- BaO12Pb8Rb6 [R3, no. 146], start: r²SCAN: G0W0@r2SCAN least direct gap by G0W0 from r2SCAN 3.37 eV, excess of the least direct gap over the band gap by G0W0 from r2SCAN 0.06 eV
- K2P2Pd [Cmcm, no. 63], start: r²SCAN: G0W0@r2SCAN least direct gap by G0W0 from r2SCAN 1.72 eV, excess of the least direct gap over the band gap by G0W0 from r2SCAN 0.06 eV
- 1T-HfS2, start: r²SCAN: G0W0@r2SCAN least direct gap by G0W0 from r2SCAN 2.90 eV, excess of the least direct gap over the band gap by G0W0 from r2SCAN 1.00 eV
- Al5Nd3O12 garnet, start: r²SCAN: G0W0@r2SCAN (remark: 4f levels left out) least direct gap by G0W0 from r2SCAN 6.59 eV, excess of the least direct gap over the band gap by G0W0 from r2SCAN 0.00 eV
- GeSTl [P-3m1, no. 164], start: r²SCAN: G0W0@r2SCAN least direct gap by G0W0 from r2SCAN 0.69 eV, excess of the least direct gap over the band gap by G0W0 from r2SCAN 0.00 eV
- In3GaS4 [Pm], start: r²SCAN: G0W0@r2SCAN least direct gap by G0W0 from r2SCAN 2.68 eV, excess of the least direct gap over the band gap by G0W0 from r2SCAN 0.37 eV
- Al6HfO18Sr7 [R-3, no. 148], start: r²SCAN: G0W0@r2SCAN least direct gap by G0W0 from r2SCAN 6.32 eV, excess of the least direct gap over the band gap by G0W0 from r2SCAN 0.03 eV
- AlN [R-3c]: G0W0@r2SCAN least direct gap by G0W0 from r2SCAN 3.90 eV, excess of the least direct gap over the band gap by G0W0 from r2SCAN 0.08 eV [experiment: AlN (F-43m): smallest direct gap 5.93 eV (film, spectroscopic ellipsometry)]
- AsB2P [P-4m2, no. 115], start: r²SCAN: G0W0@r2SCAN least direct gap by G0W0 from r2SCAN 2.18 eV, excess of the least direct gap over the band gap by G0W0 from r2SCAN 0.18 eV
- AsO5Ta [C2, no. 5], start: r²SCAN: G0W0@r2SCAN least direct gap by G0W0 from r2SCAN 6.20 eV, excess of the least direct gap over the band gap by G0W0 from r2SCAN 0.43 eV
- CdGa2SiN4 [R-3], start: r²SCAN: G0W0@r2SCAN least direct gap by G0W0 from r2SCAN 3.38 eV, excess of the least direct gap over the band gap by G0W0 from r2SCAN 0.02 eV
- CsDyCdSe3 [Cmcm], start: r²SCAN: G0W0@r2SCAN (remark: 4f levels left out) least direct gap by G0W0 from r2SCAN 3.70 eV, excess of the least direct gap over the band gap by G0W0 from r2SCAN 0.00 eV [experiment: band gap 2.57 eV (single crystal, (010) face)]
- K2Ge2TaNbO10 [Pc]: G0W0@r2SCAN least direct gap by G0W0 from r2SCAN 5.94 eV, excess of the least direct gap over the band gap by G0W0 from r2SCAN 0.00 eV
- CoHO2 [R3m, no. 160]: G0W0@r2SCAN least direct gap by G0W0 from r2SCAN 2.77 eV, excess of the least direct gap over the band gap by G0W0 from r2SCAN 0.11 eV
- 1T-PtS2, start: r²SCAN: G0W0@r2SCAN least direct gap by G0W0 from r2SCAN 1.26 eV, excess of the least direct gap over the band gap by G0W0 from r2SCAN 0.48 eV